r²SCAN gives the rhodium bismuth selenide RhBiSe (space group P2<sub>1</sub>3, cubic) (at p = 10 GPa) a volume of 19.7 A^3/atom.
HSE06 predicts that C1 N2 Ta3 Ti3 (space group P3m1, trigonal) has a volume of 12.9 A^3/atom.
GGA-PBEsol gives Al1 As1 Ga2 O7 (space group Cm, monoclinic) (same cell size and shape as AlGa<sub>2</sub>PO<sub>7</sub>) (remark: without LO-TO splitting) a top zone-centre optical mode of 1003 cm^-1.
HSEsol predicts that Mo3W3Pt2 (space group C2) has an electronic density of states near the Fermi level (within about 0.4 eV) of 0.592 states/eV per atom and a mixing energy relative to Mo<sub>3</sub>Pt and W<sub>3</sub>Pt in the P2/m structure of -3.770 meV per atom.
HSE06 gives wurtzite indium(III) antimonide (uniaxial strain ε = +0.75% along [0001]) a volume of 35.2 A^3/atom. As measured, unstrained InSb (F-43m) has a volume of 33.98 Å³/atom (diffraction).
LDA gives the Ba-Sr-Zn compound BaSrZn<sub>2</sub> (space group P4/mmm, tetragonal) a volume of 26.2 A^3/atom.
GGA-PBEsol gives Ba2 F2 Fe1 O2 (space group I4/mmm, tetragonal) (same cell size and shape as Sr<sub>2</sub>FeO<sub>2</sub>F<sub>2</sub>) a net spin moment of 0.44 Bohr magnetons per atom.
GGA-PBEsol gives Ag2 Cd1 Ge1 S3 Se1 (space group Cm, monoclinic) a K<sub>0</sub> of 62 GPa.
GGA-PBEsol predicts that the Ca-La-Ir-Cu compound CaLaIrCu (space group Amm2, orthorhombic) has a K<sub>0</sub> of 67 GPa.
HSE06+D3 predicts that Hf2TiS6 (space group P-3m1) (+2% biaxial strain in the (0001) plane, other dimensions held) has a calculated band gap E<sub>g</sub> of 1.39 eV.
HSE06 gives the cesium copper sulfide CsCu<sub>3</sub>S<sub>2</sub> (space group C2/m, monoclinic) (same cell size and shape as TlCu<sub>3</sub>S<sub>2</sub>) a calculated band gap E<sub>g</sub> of 1.89 eV.
PBEsol+DMFT gives the Ni-Au-In compound NiAuIn<sub>4</sub> (space group P4/mmm, tetragonal) a largest local d moment surviving at long times in the paramagnet of 0.034 μ_B, a maximum equal-time d-shell moment of 0.949 μ_B and a mass enhancement m*/m of 1.077.
r²SCAN gives the barium copper arsenide BaCu<sub>4</sub>As<sub>2</sub> (space group Cmmm, orthorhombic) (at p = 20 GPa) (remark: without LO-TO splitting) a top zone-centre optical mode of 312 cm^-1.
LDA predicts that Ge1 Sb1 Te3 (space group R3m, rhombohedral) has a volume of 28.3 A^3/atom.
LDA predicts that the Sc-Ag-Sn compound Sc<sub>2</sub>AgSn (space group Fm-3m, cubic) has a K<sub>0</sub> of 95 GPa.
TPSSh gives Au2 Cd1 Si1 Te4 (space group I-4, tetragonal) a calculated band gap E<sub>g</sub> of 0.42 eV.